C5H8O3 (C2/c): calculated and measured properties

### Volume
| source | value | notes |
|---|---|---|
| expt. | 8.71 Å³/atom | 100 K, diffraction |
| r²SCAN+rVV10 | 8.17 Å³/atom | calculated |
| HSE06+D3 | 8.514 Å³/atom | calculated |
| rVV10 | 8.31 Å³/atom | calculated |
| r²SCAN+D3(BJ) | 8.311 Å³/atom | calculated |